Calculated properties

PET-OMAD-S (machine-learned potential) run on zinc-blende InP (space group F-43m) (remark: without LO-TO splitting) finished: highest phonon wavenumber at q = 0 (without LO–TO splitting) = 295 1/cm; vs measured: highest zone-centre phonon = 306.9 cm⁻¹ (zinc blende (B3), confocal micro-Raman)